Computed values

MgSrGe [Pnma, no. 62] | HSE06 hybrid DFT | calculated band gap 0.4 eV
SnAlSrH [P3m1, no. 156] | HSE06 hybrid DFT | calculated band gap 1.0 eV
HfPbO₃ [R3c, no. 161] | DD-r²SCANH with spin-orbit coupling | calculated band gap 4.2 eV; vs experimental value: HfPbO3 (perovskite, Pbam): band gap 3.4 eV (optical measurement)
CdSrSbH [P3m1, no. 156] | DD-r²SCANH with spin-orbit coupling | calculated band gap 1.8 eV